First-principles data

- MoSb2O6 (P-1): r2SCAN gap slope with pressure -88.2 meV/GPa, calculated gap slope with log volume 4.14 eV, calculated least direct gap slope with log volume 4.15 eV, hydrostatic bulk modulus 46.9 GPa
- ScInTeO₆ (P312): r2SCAN gap slope with pressure 38.2 meV/GPa, calculated gap slope with log volume -6.07 eV, calculated least direct gap slope with log volume -5.13 eV, hydrostatic bulk modulus 159 GPa
- CuTaF₆ (I4/m): r2SCAN gap slope with pressure 3.8 meV/GPa, calculated gap slope with log volume -0.09 eV, calculated least direct gap slope with log volume -0.09 eV, hydrostatic bulk modulus 24.5 GPa
- GdVO4 (I41/amd): r2SCAN gap slope with pressure 7.6 meV/GPa, calculated gap slope with log volume -1.00 eV, calculated least direct gap slope with log volume -1.00 eV, log moment slope with log volume 0.01, hydrostatic bulk modulus 132 GPa; vs experimental value: bulk modulus = 114.6 GPa (powder, ultrasonic measurements)
- Sr₂TiO₄ (strontium orthotitanate) (P2₁/c): r2SCAN gap slope with pressure 34.9 meV/GPa, calculated gap slope with log volume -2.96 eV, calculated least direct gap slope with log volume -3.75 eV, hydrostatic bulk modulus 84.6 GPa
- Li₂O₂ (lithium peroxide) (P6̄2m): r2SCAN gap slope with pressure 5.7 meV/GPa, calculated gap slope with log volume -0.47 eV, calculated least direct gap slope with log volume -1.89 eV, hydrostatic bulk modulus 82.1 GPa; vs experimental value: Li2O2 (P63/mmc): bulk modulus = 94.77 GPa (powder, synchrotron XRD in a diamond anvil cell to 57 GPa)
- pyrochlore neodymium zirconate: r2SCAN (remark: 4f levels left out) gap slope with pressure -3.2 meV/GPa, calculated gap slope with log volume 0.57 eV, calculated least direct gap slope with log volume 0.98 eV, hydrostatic bulk modulus 176 GPa; vs experimental value: bulk modulus = 140 GPa (powder, high-pressure X-ray diffraction)
- YAu₃F₁₂ (R3̄c): r2SCAN gap slope with pressure 31.4 meV/GPa, calculated gap slope with log volume -1.41 eV, calculated least direct gap slope with log volume -1.41 eV, hydrostatic bulk modulus 45.0 GPa